First-principles data

We ran r2SCAN on BeZn4S3Te2 in R3m (under biaxial strain of +1% in the (10-10) plane) and found that its total energy per atom referenced to zero strain is 1.622 meV per atom and its average in-plane stress (tensile positive) is 1.169 GPa.
When TiGeAs in P4/nmm is calculated with LDA, the density of states within about 0.2 eV of the Fermi energy is 0.399 states/eV per atom.
When ordered In0.75Al0.25P in R3m is calculated with PBEsol, the calculated lowest direct bandgap is 0.993 eV. Experimentally, In0.75Al0.25P (alloy, P63mc) has a band gap of 2.05 eV (nanostructure, 300 K, cathodoluminescence).
We ran mBJ on In2Ga2P3As in Cmm2 and found that its calculated VBM–CBM gap is 1.59 eV.
When CsRbPb2STe2 in Cm is calculated with r2SCAN, the density is 5.041 g/cm³, the average nearest-neighbor distance is 3.061 Å, the unit-cell parameter a is 15.71 Å, the unit-cell parameter b is 5.230 Å, the cell parameter along the c axis is 8.565 Å and the lattice angle β of the conventional cell is 120.5 degrees.
When SrCoF6 in R-3m is calculated with PET-OMat-S (machine-learned potential), the modulus of rigidity (Hill average) is 15.48 GPa, the VRH Young's modulus is 42.13 GPa, the stiffness matrix element C11 is 58.88 GPa, the stiffness matrix element C12 is 43.85 GPa, the stiffness matrix element C13 is 34.09 GPa and the stiffness matrix element C33 is 127.3 GPa.
We ran Hartree-Fock on Pb3PtS7Te in R3m (constrained to the Sn3PtS7Te lattice) and found that its calculated lowest direct bandgap is 6.037 eV.
When orthorhombic perovskite LaScO3 (under biaxial strain of -0.8% in the (001) plane) is calculated with PBEsol, the calculated lowest direct bandgap is 3.899 eV. In the lab, unstrained LaScO3 (Pnma) shows a band gap of 6.0 eV (onset of optical conductivity).